DFT results

Crystal	Space group	Case	measured	Theory	Remark	Result
Y₂TaNbO₈	P2, no. 3	-	-	GW (G0W0 from PBE)	-	calculated band gap 5.32 eV
Al2TaNbO8	P2	-	-	r2SCAN	-	calculated band gap 3.77 eV
ordered Hf₀.₂Ti₀.₈Se₂	P3̄m1, no. 164	biaxially strained by +2.4% in the (0001) plane	-	PBE+D3(BJ)	-	perpendicular strain ε_⊥ along the (0001) normal -1.179 %
CuBiTeCl₂	Cmcm, no. 63	-	-	HSE06	-	calculated min. direct gap 2.142 eV
ScCrInC	P6̄m2, no. 187	lattice fixed to that of ScNbInC	-	r2SCAN	-	net spin moment 0.60 μ_B/atom
molybdenum diselenide (MoSe₂)	-	ultrathin sheet	-	LAK	without LO-TO splitting	highest Γ-point phonon frequency 350 1/cm
Mn₂FePtNi₄	Pmm2, no. 25	biaxially strained by -1.5% in the (010) plane	-	r2SCAN	-	net spin moment 1.63 μ_B/atom
NaSbOSe	R3m, no. 160	-	-	PBE	-	calculated band gap 1.33 eV
SC16 aluminum arsenide	-	-	AlAs (zincblende, F-43m): bulk modulus 77 GPa	PET-OMAD-S (machine-learned potential)	-	bulk modulus B_0 67 GPa
LiAgB₂	P6̄m2, no. 187	6 GPa	-	PBE+D4	-	density of states N(E) averaged over approximately E_F ± 0.2 eV 0.147 states/eV per atom
GeBiGaTe₄	R3m, no. 160	biaxially strained by -1% in the (0001) plane	-	rev-vdW-DF2	-	cell parameter a 4.184 Å; length of lattice vector c 40.70 Å; crystal density 6.956 g/cc; mean nearest-neighbour distance 2.931 Å; minimum first-shell coordination distance d_min of Bi 3.047 Å; longest Bi–X distance (X = first-shell neighbor) 3.267 Å
FePtNi₂	Pmmm, no. 47	-	-	EAM (force field)	-	volume per atom 11.5 Å³ per atom
fcc copper	-	-	volume 11.81 Å³/atom (diffraction)	r²SCAN+rVV10	-	volume per atom 11.3 Å³ per atom
AgCuCl₂	P3m1, no. 156	-	-	GFN1-xTB (tight binding)	-	minimum optical phonon frequency ω_min at the Γ point (imaginary modes negative) 40.94 1/cm
ordered In₀.₅Ga₀.₅Sb	P3m1, no. 156	lattice fixed to that of InAlSb₂	-	PET-OMat-S (machine-learned potential)	-	Hill-averaged shear modulus G_H 21.03 GPa; modulus of elasticity (Hill average) 53.60 GPa; C11 68.74 GPa; C12 28.33 GPa; C13 19.62 GPa; C33 83.79 GPa
osbornite (titanium nitride)	-	-	C44 170 GPa (cubic), Poisson's ratio 0.25, longitudinal speed of sound 9.4 km/s (Brillouin scattering), transverse speed of sound 5.72 km/s (Brillouin scattering), Debye temperature 650 K	BLYP	-	C44 160.8 GPa; ν_H 0.229; polycrystalline longitudinal elastic wave velocity v_l 9.770 km/s; polycrystalline shear wave velocity 5.794 km/s; elastic Debye temperature θ_D 887.2 K
cesium tin(IV) chloride (Cs₂SnCl₆)	Fm3̄m, no. 225	1 GPa	Cs2SnCl6 (Fm-3m) at ambient pressure: a = 10.392 Å (synchrotron powder X-ray diffraction)	PBEsol	-	cell parameter a 10.11 Å; crystal density 3.834 g/cc; mean nearest-neighbour distance 2.697 Å; mean Cs-site bond distance (CN = 12) 3.577 Å
V2HfMoS8	Cmmm	-	-	PBE	-	formation enthalpy -0.81 eV atom⁻¹
GeCS₄	I4̄, no. 82	-	-	PBEsol	-	calculated min. direct gap 2.071 eV
dicopper tin trisulfide (Cu₂SnS₃)	Cm, no. 8	uniaxial [100] strain of +2%	-	r2SCAN	-	longest S–X distance (X = first-shell neighbor) 2.532 Å; average transverse strain -0.714 %
Ba₂LaLi₃O₇	Pmmm, no. 47	-	-	PBEsol	doubtful	density of states N(E) averaged over approximately E_F ± 0.4 eV 0.905 states/eV per atom
SZO (SrZrO₃)	P4mm, no. 99	-	-	HSE06@PBE	-	calculated min. direct gap 5.606 eV
AlNbN₂Br₂	Pm, no. 6	biaxially strained by +1% in the (100) plane	-	GLLB-SC	-	calculated band gap 2.35 eV
Sr₂InPO₆	P4/mmm, no. 123	-	-	PBEsol	-	formation enthalpy -2.22 eV atom⁻¹